Ru2RhAgAl4 (space group #166) was studied in PBE, where its volume per atom equals 14.0 Å3/atom.
Measurements on GeTe (distorted rock salt, R3m) find a band gap of 0.6 eV. Within r²SCAN+rVV10, γ-GeTe (space group #62) is found to have a calculated electronic band gap of 0.36 eV.
Within PET-OMAD-S (machine-learned potential), BaSrTi2O6 (space group Amm2) (-1.5% uniaxial strain along [010]) is found to have an E_strain of 1.988 meV atom⁻¹ and a stress along the uniaxial loading direction (positive for tension) of -3.411 GPa.
Within SevenNet-l3i5 (machine-learned potential), Ta2Nb2CrN5 (space group C2/m) is found to have a formation energy per atom of -0.81 eV per atom.
As measured, P3N5 (amorphous) has an optical gap of 5.1 eV (film, approximate value). Within LDA, gamma-P3N5 (space group Imm2) (-2.4% uniaxial strain along [001]) is found to have a calculated electronic band gap of 2.63 eV.
A sheet of MoS2 (+1.6% uniaxial strain in its plane, at right angles to a shortest lattice vector) was studied in PBEsol, where its calculated minimum direct band gap equals 1.747 eV.
Within PBE, InGa2As3 (space group #8) (+1.5% shear strain between [100] and [010]) is found to have an E_strain of 0.490 meV atom⁻¹ and a shear stress of 0.422 GPa.
Experimentally, unstrained TiO2 (P42/mnm) has a volume of 10.41 Å³/atom (diffraction). TiO2-II (space group #60) (+0.5% uniaxial strain along [001]) was studied in LDA, where its volume per atom equals 10.0 Å3/atom.
AgAuY2O4 (space group #187) was studied in revPBE, where its calculated minimum direct band gap equals 2.841 eV.
LuYZrTa (space group #25) was studied in r2SCAN, where its unit cell dimension a equals 3.254 Å, its lattice constant b equals 5.146 Å, its unit-cell parameter c equals 5.894 Å, its calculated density equals 9.020 g/cm3, its average nearest-neighbor distance equals 3.096 Å and its shortest Y–neighbor distance in the first coordination shell equals 3.207 Å.
Within PBE, HfZrVN3 (space group #164) (P-3m1 order with 33% unlike pairs) is found to have a calculated density of 9.217 g/cm3, an average nearest-neighbor distance of 2.192 Å, a unit cell dimension a of 3.160 Å and a unit-cell parameter c of 15.11 Å.
Within PBEsol, Ag7Mg (space group #187) is found to have a volume per atom of 16.8 Å3/atom.